Computed values

HSE03 run on rhombohedral BSe [No. 166], under 2 GPa pressure finished: theoretical bandgap energy = 2.25 eV
GAM run on RuRh2CoAl4 [R-3m] finished: theoretical bandgap energy = 0.00 eV
HSE06 run on tetragonal MgPb3S2SeTe [No. 107] finished: theoretical bandgap energy = 1.30 eV
r²SCAN-L run on ZrNb2Pt [Ama2], at 1.5 GPa finished: theoretical bandgap energy = 0.00 eV
sX-LDA run on monoclinic CuAgGa2S3Te [No. 8] finished: theoretical bandgap energy = 0.92 eV
HSE06 run on orthorhombic In3GaAs4 [No. 38] finished: theoretical bandgap energy = 0.61 eV; vs experiment: In3GaAs4 (alloy, F-43m): band gap = 0.57 eV (13 K, photoluminescence)
TM run on 1T-PtSe2 (remark: doubtful: it relaxed to a cell whose proportions differ from the given one's by over 8%) finished: theoretical bandgap energy = 0.00 eV; vs experiment: PtSe2 (1T, P-3m1): band gap = 0.62 eV (film, bilayer, scanning tunneling spectroscopy)
HSE06 run on USn3 [P4/mmm] finished: theoretical bandgap energy = 0.00 eV; vs experiment: USn3 (Pm-3m): band gap = 0 eV (a metal, no gap)
HSE12 run on monoclinic Li2CdSiS2Se2 [No. 9], (001) biaxial strain, ε = -0.75% finished: theoretical bandgap energy = 3.45 eV
r2SCAN run on rhombohedral KInSe2 [No. 166] finished: theoretical bandgap energy = 1.66 eV; vs experiment: KInSe2 (C2/c): band gap = 2.71 eV (film, UV/visible spectroscopy)
HSE06 run on NpTeO5, two-dimensional crystal finished: theoretical bandgap energy = 3.40 eV
RS-DDH run on triclinic Cs2AlGaC4O12 [No. 2], [100] axis strained uniaxially by +1% finished: theoretical bandgap energy = 7.96 eV
HSE06 run on TlI-type SnS finished: theoretical bandgap energy = 0.71 eV; vs experiment: SnS (orthorhombic (GeS-type, Pnma)): band gap = 1.16 eV (single crystal, 20 K, x-polarised optical absorption)
HSE06 run on orthorhombic Li5MnPt6 [No. 71], ↑↓↑↓ spin stacking of (110) planes finished: theoretical bandgap energy = 0.00 eV
GW (G₀W₀@r²SCAN) run on rhombohedral BaSrScNbO6 [No. 146] finished: theoretical bandgap energy = 4.65 eV
PBEsol run on trigonal Co2Al2Ge [No. 164] finished: theoretical bandgap energy = 0.00 eV